Compound & Space group & observed & Theory & Calculated band-gap energy [eV] \\
\hline
Mg3V2O8 & Cmce & optical gap 3.85 eV (fundamental absorption boundary, optical absorption) & HSE06 hybrid DFT & 4.96 \\
Pb2Sc2O5 & Pbam & - & r2SCAN meta-GGA & 1.92 \\
Ba3CaTi4O12 & Amm2 & - & r2SCAN meta-GGA & 2.36 \\
LaNbO4 & I41/a & LaNbO4 (monoclinic fergusonite, C2/c): band gap 4.35 eV (powder, UV-vis diffuse reflectance) & PBE0 & 6.62 \\
MgGeN2 & Pmc21 & MgGeN2 (Pna21): band gap 4.28 eV (film, optical transmittance) & r2SCAN meta-GGA & 2.55 \\
GaONCl4 & P1 & - & HSE06 hybrid DFT & 2.69 \\
AgHgAlSe3 & C2221 & - & r²SCAN+D4 & 1.37 \\
Ba2TiSnO6 & Fm-3m & - & r²SCAN+rVV10 & 3.45 \\